Simulation summary

We ran DFT (PBEsol) on monoclinic KNa2O3PS in Cm, no. 8 (biaxial ε∥ = -0.5%, (001) plane) and found that its volume is 16.3 Å³/atom.

We ran DFT (r2SCAN) on monoclinic As3GaIn3N in Cm, no. 8 and found that its density is 5.793 g/cm³, its mean distance to the nearest neighbour is 2.363 Å, its lattice constant a is 13.51 Å, its lattice constant b is 4.020 Å, its lattice constant c is 7.021 Å and its β of the conventional cell is 101.0 °.

We ran hybrid DFT (HSE06) on TiV2O4 in Imma and found that its theoretical smallest direct gap is 1.921 eV and its largest spin moment on one atom is 2.314 μB.

When rhombohedral ordered Cd0.2Zn0.8Se in R3m, no. 160 is calculated with hybrid DFT (HSE06), the theoretical band gap is 1.89 eV. When Cd0.2Zn0.8Se (alloy, zincblende, F-43m) is measured, the band gap is 2.37 eV (film, 300 K, spectroscopic ellipsometry).

We ran BEEF-vdW on HgO2 in Pa-3 (remark: without LO-TO splitting) and found that its top optical phonon is 735 cm-1.

We ran PET-OMat-S (machine-learned potential) on YScAsTe in R3m and found that its energy of formation is -1.39 eV/atom.

When Cu4Zn2Sn2Se7S in P1 (at 1.5 GPa) is calculated with hybrid DFT (HSE06), the theoretical smallest direct gap is 0.813 eV.

When trigonal ordered CdSe0.375Te0.625 in P3m1, no. 156 is calculated with DFT (r2SCAN), the volume is 32.8 Å³/atom.

When trigonal S2Se4Sn2V in P3m1, no. 156 is calculated with DFT (PBEsol), the density of states within about 0.2 eV of the Fermi level is 0.483 states/eV per atom, the spin polarisation near the Fermi level is 70.73 % and the largest spin moment on one atom is 1.845 μB.

When rhombohedral Cd2Hg2S5Zn in R3m, no. 160 is calculated with rMS-RPBEl (remark: doubtful: it includes the strain energy of another functional's geometry), the energy of formation is -0.36 eV/atom.

We ran PET-OMat-S (machine-learned potential) on orthorhombic CdGa3Mg2Sc6 in Cmmm, no. 65 and found that its volume is 20.7 Å³/atom.

When rocksalt NTi in Fm-3m, no. 225 is calculated with DFT (r2SCAN), the electron-phonon coupling constant λ is 0.754 and the electrons' mean free path at 300 K is 3.768 nm.